Simulation summary

HSE06@PBE run on trigonal InGa3Se2S2 (space group P3m1) finished: calculated smallest direct gap = 1.703 eV
PBEsol run on A15 Ta3Au, +1.5% biaxial (001) strain at constant perpendicular cell length finished: density of states within about 0.2 eV of the Fermi level = 1.424 states/eV per atom, energy relative to the unstrained cell = 12.51 meV/atom, mean in-plane stress, positive in tension = 7.464 GPa
PBEsol run on orthorhombic Ru2NF2Cl (space group Pmmm) finished: density = 5.985 g/cm³, mean distance to the nearest neighbour = 2.080 Å, lattice constant a = 2.976 Å, lattice constant b = 4.008 Å, lattice constant c = 6.735 Å, mean distance from the Ru site to its 4 nearest neighbours = 1.989 Å
PBEsol run on cubic zinc telluride ZnTe (space group F-43m) finished: density = 5.777 g/cm³, mean distance to the nearest neighbour = 2.621 Å, lattice constant a = 6.054 Å, mean distance from the Te site to its 4 nearest neighbours = 2.621 Å; vs observed: density 5.636 g/cm³ (cubic, single crystal, 298 K), a = 6.101 Å (zincblende, 298 K)
PBE run on hexagonal Mg2MnCo intermetallic (space group P63cm) finished: lattice constant a = 7.577 Å, lattice constant c = 7.768 Å
PBE run on molybdenum sulfide MoS2, nanosheet finished: ionization energy = 5.95 eV
LAK run on rock-salt ZrN (space group Fm-3m) finished: bulk modulus = 251 GPa; vs observed: bulk modulus 216 GPa (single crystal, from measured single-crystal elastic constants)
PBE+D3(BJ) run on TaWS4 (space group P-3m1) (remark: doubtful) finished: density of states within about 0.4 eV of the Fermi level = 0.319 states/eV per atom
PET-OMat-S (machine-learned potential) run on tetragonal InBi intermetallic (space group P4/nmm) finished: bulk modulus = 39 GPa
PBEsol run on Hf3S5Te, nanosheet, isotropic in-plane strain of +3% finished: ionization energy = 6.12 eV
rev-vdW-DF2 run on orthorhombic Na6Cl5Br (space group Cmmm), (010) biaxial strain, ε = -0.5% finished: volume = 23.0 Å³/atom
MACE-MPA-0 (machine-learned potential) run on tetragonal lanthanum palladium antimonide LaPd2Sb2 (space group P4/nmm), (100) biaxial strain, ε = +1% finished: energy relative to the unstrained cell = 1.496 meV/atom, mean in-plane stress, positive in tension = 1.014 GPa
PBEsol run on rhombohedral aluminum phosphide AlP (space group R-3m), using the GaP cell parameters finished: bulk modulus = 89 GPa; vs observed: unstrained AlP (F-43m): bulk modulus 95 GPa
PW91 run on trigonal titanium tantalum carbide Ti3Ta5C4 (space group P3m1), ε_[0001] = -0.5%, uniaxial (remark: doubtful: the average over energy may be far from the value at the Fermi level itself, and can even change the other way) finished: density of states within about 0.4 eV of the Fermi level = 0.617 states/eV per atom
SevenNet-l3i5 (machine-learned potential) run on tetragonal LaFeO2S (space group P4/mmm) finished: volume = 14.8 Å³/atom
r²SCAN run on TiIr2NbO8 (space group Cmmm) finished: density of states within about 0.4 eV of the Fermi level = 0.276 states/eV per atom